Ba₂ZrTiO₆ (No. 123), +1% strain applied along the [110] axis by PBE => theoretical band-gap energy 2.2 eV; vs experiment: unstrained Ba2ZrTiO6 (alloy, Pm-3m): band gap 3.3 eV (diffuse reflectance)
Al4PAs3 (R3m), on the lattice of Ga4PAs3 by PBE => theoretical band-gap energy 1.4 eV
cubic SrZrO₃, at a pressure of 7.5 GPa by r²SCAN => theoretical band-gap energy 4.0 eV
Y₂PtPdBi₂ (No. 160), under +1.12% shear between [112̄0] and [11̄00] by optB88-vdW => theoretical band-gap energy 0.0 eV
YScO₃ (No. 156) by WC => theoretical band-gap energy 3.6 eV; vs experiment: YScO3 (amorphous): band gap 6.0 eV (film)
TiZr₂O₆ (No. 71) by r²SCAN => theoretical band-gap energy 2.1 eV
NbTiN₂ (No. 174) by LDA => theoretical band-gap energy 0.0 eV
NbCrN (No. 129), (001) biaxial strain, ε = +2.4% by PBE => theoretical band-gap energy 0.0 eV
SnHfSi₂O₈ (No. 6), Pm ordered phase, 22% dissimilar pairs by HSE06 (remark: doubtful: a label or description may not fit the structure that was computed) => theoretical band-gap energy 4.1 eV
HfTiO4 (I41/amd) by mBJ => theoretical band-gap energy 4.7 eV; vs experiment: HfTiO4 (orthorhombic, Pbcn): optical gap 3.42 eV (film, annealed, indirect allowed transition, XPS Hf:Ti 0.38:0.62, optical absorption)
SnSi3O8 (C2/m), -2% biaxial strain in the (010) plane by GLLB-SC => theoretical band-gap energy 6.4 eV
NaAlTe₂ (No. 140), (001) biaxial strain, ε = -1% by HSE06@PBE => theoretical band-gap energy 1.9 eV
InGaAl₂N₄ (No. 156), (0001) biaxial strain, ε = -1% by HSEsol => theoretical band-gap energy 2.2 eV
In₄GaAl₃N₈ (No. 8) by HSE06@PBE => theoretical band-gap energy 1.7 eV
HfSiC₂ (No. 6) by HSEsol => theoretical band-gap energy 1.0 eV
CoPtNi (No. 44), -0.75% strain applied along the [100] axis by vdW-DF-cx => theoretical band-gap energy 0.0 eV